DFT results

MACE-MPA-0 (machine-learned potential) predicts that BaMoWO6 [P312] has a θ_D from elastic constants of 274.6 K.
r2SCAN meta-GGA predicts that a neutral Sb-on-In antisite (site 5 of 6) in In6P4AsSb [P3m1] (36-atom cell, from the pure elements) has a defect formation enthalpy ΔH_f of 2.17 eV.
MACE-MPA-0 (machine-learned potential) gives the tetragonal FeRh4 (001) surface [I4/mmm, no. 139] (9.2 Å film) (remark: not the ground state) a surface energy of 2.78 J/m^2.
MS-PBEl gives tetragonal Cs2RuO2Cl4 [I4/mmm, no. 139] (remark: doubtful: it includes the strain energy of another functional's geometry) an E_f of -1.25 eV per atom.
GGA-PBEsol gives the orthorhombic Ca2MgPd2 (100) surface [Immm, no. 71] (6.5 Å film) a computed energy gap of 0.00 eV.
GGA-PBEsol predicts that orthorhombic Cu3SbSe4 [Pmm2, no. 25] has a cell volume per atom of 22.4 A^3/atom. In the lab, Cu3SbSe4 (I-42m) shows a volume of 22.59 Å³/atom (diffraction).
HSEsol gives a P_S center (4-fold site) in orthorhombic SnS (stannous sulfide) [Amm2, no. 38] (1 in 12) a DOS near E_F (about ±0.4 eV) of 0.179 states/eV per atom.
HSE06 hybrid DFT gives a V_C[0] center in tetragonal Ge4SiC [I-4m2, no. 119] (30-atom cell) a DOS near E_F (about ±0.4 eV) of 0.180 states/eV per atom.
SevenNet-l3i5 (machine-learned potential) gives an Al_Ga[0] center (site 3 of 5) in orthorhombic ordered Ga0.875Al0.125Sb [Pmm2, no. 25] (32-atom cell, from the pure elements) a defect formation enthalpy ΔH_f of -0.10 eV.
HSE06 hybrid DFT predicts that an isolated sheet of monoclinic AgCrP2S6 (silver chromium thiophosphate) [P2/c, no. 13] (2 layers) (remark: not the ground state) has a conduction band minimum below the vacuum level of 4.47 eV.
r2SCAN meta-GGA gives an Al_Ru[0] center (next to 8 Al, 1 Co and 5 Ru) in tetragonal Ru2CoCu2Al5 [P4mm, no. 99] (40-atom cell) an average displacement of first-nearest-neighbor atoms away from the defect site of 0.048 Å and a maximum displacement of a host atom from its unrelaxed position of 0.190 Å.
DFT-LDA gives CrB-type ScGa (remark: doubtful: it includes the strain energy of another functional's geometry) an E_f of -0.67 eV per atom.
HSE06 hybrid DFT predicts that the (100) surface of Ta8Ni [I4/mmm] (9.5 Å film) has a work function φ of 3.77 eV.
HISS predicts that the monoclinic Ti2V3C4 (001) surface [C2/m, no. 12] (12.7 Å film) (remark: doubtful: it includes the strain energy of another functional's geometry) has a surface energy of 2.46 J/m^2.
r2SCAN+D3(BJ) predicts that monoclinic TiSn2S2Te4 [C2/m, no. 12] has a mass per unit volume of 5.675 g/cm^3, an average nearest-neighbor distance ⟨d_NN⟩ of 2.693 Å, a unit-cell edge length a of 14.51 Å, a b of 3.801 Å, a cell length c of 9.405 Å and a lattice angle β of the conventional cell of 104.1 deg.
PET-OMat-S (machine-learned potential) predicts that monoclinic Rh4AlGa3Ge2 [Cm, no. 8] has an E_f of -0.53 eV per atom.